Within r²SCAN, monoclinic Hf2ZrWC4 (010) (C2/m) (4.8 Å film) is found to have a calculated energy gap of 0.00 eV. Within HSE06@PBE, a two-dimensional (2D) nanosheet of monoclinic ordered GeS0.5Se0.5 (P2_1/m) (4 layers) is found to have a calculated energy gap of 1.65 eV. Experiment gives bulk GeS0.5Se0.5 (alloy, Pnma) a band gap of 1.28 eV (optical absorption). Within HSE06@PBE, the (0001) surface of alpha-quartz GeO2 (P3221) (5.8 Å film) is found to have a calculated energy gap of 3.78 eV. In the lab, bulk GeO2 (hexagonal, quartz type, P3121) shows a band gap of 6.6 eV. Within r2SCAN+D4, the (110) surface of zinc-blende CdTe (F-43m) (7.0 Å film) is found to have a calculated energy gap of 1.92 eV. Experiment gives bulk CdTe (F-43m) a band gap of 1.47 eV (300 K). zinc-blende Si0.5Ge0.5 (110) (9.8 Å film, hydrogen-capped) was studied in HSE06@PBE, where its calculated energy gap equals 1.68 eV. In the lab, Si0.5Ge0.5 (alloy, amorphous) shows an optical gap of 1.43 eV (film, hydrogenated a-Si,Ge:H, about 50 at.% Ge, magnetron sputtered, Tauc plot). monoclinic Ni3Te2 (010) (P2_1/m) (3.8 Å film) was studied in DFT-LDA, where its calculated energy gap equals 0.00 eV. Within SCAN, rhombohedral ordered Al0.5In0.5ScO3 (R3) is found to have a calculated energy gap of 4.16 eV. Within GGA-PBEsol, cubic Rb4SeS4 (P-43m) is found to have a calculated energy gap of 1.45 eV. orthorhombic Zr3WRu2Si3 (010) (Amm2) (5.9 Å film) was studied in r²SCAN, where its calculated energy gap equals 0.00 eV. monoclinic ordered Ge0.2Si0.8 (100) (C2/m) (16.9 Å film, hydrogen-capped) was studied in HSE06@PBE, where its calculated energy gap equals 1.50 eV. In the lab, Ge0.2Si0.8 (alloy, amorphous) shows an optical gap of 1.62 eV (film, hydrogenated (a-Si1-xGex:H), glow discharge). Within HSE06@PBE, monoclinic ordered In0.5Al0.5B2N3 (Cm) is found to have a calculated energy gap of 4.37 eV. L10 AuCu (110) (12.0 Å film) was studied in r²SCAN, where its calculated energy gap equals 0.00 eV. Within HSE, monoclinic ordered Mg0.5Zn0.5O (010) (C2/m) (6.0 Å film) is found to have a calculated energy gap of 2.57 eV. As measured, Mg0.5Zn0.5O (alloy) has a band gap of 4.5 eV (film, metastable solid solution). orthorhombic Y2HfO5 (001) (Cmcm) (16.3 Å film) was studied in GGA-PBEsol, where its calculated energy gap equals 3.17 eV. Within MS2, tetragonal ordered Zr0.25Ti0.75O2 (I-42m) is found to have a calculated energy gap of 2.94 eV. Within HSEsol, wolframite-type ScTaO4 is found to have a calculated energy gap of 5.68 eV.